Simulation summary

[DFT (PBEsol)] AgAlSiS₄ [I4̄, #82]: calculated lowest direct band-gap energy E_dir = 3.007 eV
[B1WC] Mg₂Pb₂Se₃Te [Cm, #8]: calculated bandgap = 1.70 eV
[r2SCAN+D3(BJ)] Sn₂TaSe₄Te₂ [C2/m, #12], -0.5% biaxial strain in the (001) plane (remark: without LO-TO splitting): maximum zone-center phonon frequency (no LO-TO splitting) = 218 cm^-1
[hybrid DFT (HSE06)] Ga₂Al₄N₅P [P3m1, #156], +2.25% biaxial strain in the (11-20) plane: calculated bandgap = 0.00 eV
[hybrid DFT (HSE06)] Cs₂SrSn₂S₄ [C2/m, #12]: average distance between each S atom and its closest neighbour = 2.579 Å
[DFT (PBEsol)] fcc palladium: elastic tensor component C44 = 77.62 GPa, Hill-averaged Poisson ratio = 0.379, speed of sound (longitudinal, polycrystalline) = 4.774 km/s, shear sound speed (polycrystalline) = 2.108 km/s, Debye temperature derived from elastic moduli = 290.3 K [experimental value: C44 = 72 GPa (cubic, single crystal, 298 K, adiabatic), Poisson's ratio = 0.39 (polycrystal, 295 K), longitudinal speed of sound = 4540 m/s (fcc, 293 K), transverse speed of sound = 1900 m/s, or 1.9 km/s (fcc), Debye temperature = 275 K]
[HSEsol] LuZr₃In₂ [P3̄m1, #164]: lowest ω_opt(Γ) (< 0 if imaginary) = 73.91 cm^-1
[DFT (PBEsol)] ordered Mg₀.₆Zn₀.₄O [R3̄m, #166]: static relative permittivity = 14.9
[DFT (r2SCAN)] HfZrV₂Sn₂ [Cmcm, #63]: DOS within ~0.4 eV of EF = 0.638 states/eV per atom, ω_max(Γ) of the simulation cell = 278.5 cm^-1
[PET-OMat-S (machine-learned potential)] Ni3InSn2 [P6/mmm], +3% biaxial strain in the (0001) plane: lowest ω_opt(Γ) (< 0 if imaginary) = 71.91 cm^-1
[DFT (PBEsol)] Sr2MgAu [R3m]: Debye temperature derived from elastic moduli = 125.4 K
[DFT (PBEsol)] potassium tin tribromide [R3c, #161]: Debye temperature derived from elastic moduli = 118.5 K
[MACE-MPA-0 (machine-learned potential)] Ti₃Ag [P4/mmm, #123]: atomic volume = 17.3 Å³ per atom [experimental value: volume = 17.31 Å³/atom (diffraction)]
[DFT (PBEsol)] Co4Zn [I4/m], at 4 GPa: lowest ω_opt(Γ) (< 0 if imaginary) = 186.7 cm^-1
[PET-OMAD-S (machine-learned potential)] NaCaCdP [F4̄3m, #216] (remark: without LO-TO splitting): maximum zone-center phonon frequency (no LO-TO splitting) = 191 cm^-1
[DFT-LDA] MgLaRhSi₂ [I4̄m2, #119]: DOS within ~0.2 eV of EF = 0.423 states/eV per atom